Simulation summary

Task: estimate the r2SCAN+D4 result for C4F12S2 (space group #14).
Answer: volume 12.6 Å³ per atom

Task: estimate the r2SCAN result for ScNi4Au (space group F-43m).
Answer: volume 12.9 Å³ per atom

Q: What does r2SCAN give for Cu2SSe3SiZn (space group #8)?
A: The volume is 20.2 Å³ per atom.

Task: estimate the HSE06 result for indium tin sulfide (In2Sn3S7) (space group #11).
Answer: volume 23.1 Å³ per atom

Q: What does HSE06+D3 give for GeO3Zr (space group #148)?
A: The volume is 15.1 Å³ per atom.

Q: What does r2SCAN give for Ta2Mn intermetallic (space group #139)?
A: The volume is 15.5 Å³ per atom.

Task: estimate the r2SCAN result for yttrium rhodium boride (YRh3B2) (space group #191).
Answer: volume 13.1 Å³ per atom

Task: estimate the r2SCAN+U+rVV10 result for CuC2H3PO3·H2O (space group #14).
Answer: volume 10.0 Å³ per atom
When CuC2H3PO3·H2O (P21/c) is measured, the volume is 10.57 Å³/atom (293 K, diffraction).

Task: estimate the r2SCAN+rVV10 result for ordered HgTe0.2Se0.8 (space group #156).
Answer: volume 30.1 Å³ per atom

Task: estimate the r2SCAN+U result for yttrium copper oxide (Y2Cu2O5) (space group #33).
Answer: volume 13.1 Å³ per atom
As measured, Y2Cu2O5 (Pna21) has a volume of 13.05 Å³/atom (diffraction).

Task: estimate the r2SCAN result for V3MoO6 (space group R3).
Answer: volume 10.3 Å³ per atom

Task: estimate the r2SCAN+rVV10 result for SrYScTe4 (space group Pnma).
Answer: volume 32.4 Å³ per atom

Task: estimate the r2SCAN result for rock-salt AgF (space group Fm-3m).
Answer: volume 14.9 Å³ per atom
As measured, it has a volume of 14.89 Å³/atom (diffraction).

Q: What does r2SCAN give for La3MnBi5 intermetallic (space group #193)?
A: The volume is 30.3 Å³ per atom.
Measurements on La3MnBi5 (P63/mcm) find a volume of 29.46 Å³/atom (193 K, diffraction).

Task: estimate the optB86b-vdW result for bismuth tin selenide (Bi2Sn3Se6) (space group #63).
Answer: volume 28.3 Å³ per atom

Task: estimate the r2SCAN result for hafnium chromium silicide (HfCrSi) (space group #62).
Answer: volume 15.8 Å³ per atom

Q: What does r2SCAN give for Sr4Zn intermetallic (space group #139)?
A: The volume is 44.7 Å³ per atom.

Q: What does PBEsol give for lithium osmium nitride (Li6OsN4) (space group #137)?
A: The volume is 9.6 Å³ per atom.

Q: What does r2SCAN give for Fe5Ni7 (space group P4/mmm)?
A: The volume is 11.1 Å³ per atom.

Q: What does r2SCAN give for LiZn2GaSe4 (space group I-42m)?
A: The volume is 22.9 Å³ per atom.

Task: estimate the r2SCAN result for ErIrIn intermetallic (space group #189).
Answer: volume 20.8 Å³ per atom

Q: What does r2SCAN+rVV10 give for beta-plumbous oxide (space group #57)?
A: The volume is 19.2 Å³ per atom.
In the lab, PbO (Pbcm) shows a volume of 19.30 Å³/atom (diffraction).

Q: What does HSE06+D3 give for ordered Cd0.2Zn0.8Se (space group #119)?
A: The volume is 23.2 Å³ per atom.

Task: estimate the r2SCAN result for Ce3Rh2Ga2 intermetallic (space group #57).
Answer: volume 22.3 Å³ per atom